r2SCAN predicts that Ta4AlC3 MAX phase has a V/N of 12.7 Å3/atom. When Ta4AlC3 (P63/mmc) is measured, the volume is 12.64 Å³/atom (293 K, diffraction).
MS2 gives Sc5Ge3 in P63/mcm a V/N of 19.9 Å3/atom.